Calculated properties

At the r2SCAN+U level, tetragonal MnZnO2 (space group P-4m2, No. 115) shows a volume of 12.5 Å³ per atom.
According to DFT-PBE, Cs5Ag2F8 (space group C2/m) has a volume of 28.2 Å³ per atom.
According to r2SCANh, orthorhombic GaNa3GeO5 (space group P212121, No. 19) has a volume of 13.4 Å³ per atom.
According to DFT-PBE, triclinic Pb3SiO5 (space group P-1, No. 2) has a volume of 19.3 Å³ per atom.
At the r2SCAN+rVV10 level, monoclinic CrBF5 (space group C2, No. 5) shows a volume of 11.4 Å³ per atom.
At the hybrid DFT (HSE06) level, cubic CaBaCs2Cl6 (space group Fm-3m, No. 225) shows a volume of 37.3 Å³ per atom.
At the DFT (r2SCAN) level, hexagonal CdEuSi (space group P63/mmc, No. 194) shows a volume of 24.5 Å³ per atom.
According to DFT-PBE, tetragonal ZrMgGe (space group I4/mmm, No. 139) has a volume of 19.2 Å³ per atom.
According to DFT-PBE, hexagonal Ga3Ni2CoNd3 (space group P-62m, No. 189) has a volume of 19.3 Å³ per atom.
According to DFT (r2SCAN), monoclinic Fe2MgAs2 (space group P21/m, No. 11) has a volume of 18.8 Å³ per atom.
According to DFT (r2SCAN), LiF (space group Pm-3m) has a volume of 8.0 Å³ per atom. In the lab, LiF (Fm-3m) shows a volume of 8.17 Å³/atom (diffraction).
At the DFT (r2SCAN) level, tetragonal BeNi2H (space group I4mm, No. 107) shows a volume of 7.6 Å³ per atom.
At the DFT (r2SCAN) level, LuCd2F7 (space group Aem2) shows a volume of 12.3 Å³ per atom.
According to hybrid DFT (HSE06), cubic double perovskite LaNaCs2Br6 has a volume of 40.0 Å³ per atom.
According to DFT (r2SCAN), RhPtGa (space group Pnma) has a volume of 14.3 Å³ per atom.
At the DFT (r2SCAN) level, tetragonal RuTlKF6 (space group I-4m2, No. 119) shows a volume of 16.7 Å³ per atom.